DFT results

monoclinic RbNaAg4Au2S4 in C2/m was studied in AM05, where its theoretical band gap equals 1.68 eV.
Within hybrid DFT (HSE06), tetragonal CoNi2Cd3 in P4/mmm is found to have a lowest optical phonon at the zone centre (negative if imaginary) of 95.28 cm⁻¹.
monoclinic ordered Sn0.625Si0.375 in Cm was studied in PET-OMAD-S (machine-learned potential), where its formation energy equals 0.12 eV/atom.
tetragonal ordered MgSe0.4Te0.6 in I-4m2 (+1.6% [001] uniaxial strain, lateral dimensions fixed) was studied in optB88-vdW, where its theoretical smallest direct gap equals 2.076 eV.
Within DFT (r2SCAN), monoclinic Sc6AlGaSi4 in C2/m (under biaxial strain of -0.8% in the (001) plane) is found to have a density of states within about 0.4 eV of the Fermi level of 0.502 states/eV per atom, an energy relative to the unstrained cell of 1.902 meV/atom and a mean in-plane stress, positive in tension of -2.101 GPa.
hexagonal W2TiMoTe8 in P-6m2 was studied in rVV10, where its density of states within about 0.4 eV of the Fermi level equals 0.315 states/eV per atom, its shear modulus (Hill average) equals 22.17 GPa, its Young's modulus (Hill average) equals 55.63 GPa, its elastic constant C11 equals 97.12 GPa, its elastic constant C12 equals 30.96 GPa and its elastic constant C13 equals 15.82 GPa.
Within HSE12+SOC, trigonal PtTe2 in P-3m1 (+1% [11-20] uniaxial strain) is found to have a volume of 25.7 Å³/atom. In experiments on unstrained PtTe2 (P-3m1), the volume is 24.43 Å³/atom (diffraction).
rhombohedral CdGaSbS in R3m (-2.4% biaxial strain in (11-20), no Poisson relaxation) was studied in HSE03, where its theoretical smallest direct gap equals 0.773 eV.